Calculated properties

Formula & Functional & Remark & Highest optical phonon frequency at Γ [1/cm] & experimental value \\
\hline
c-BN & r²SCAN+D3(BJ) & without LO-TO splitting & 1052 & highest zone-centre phonon = 1056 cm⁻¹ (zinc blende (cubic), Raman scattering) \\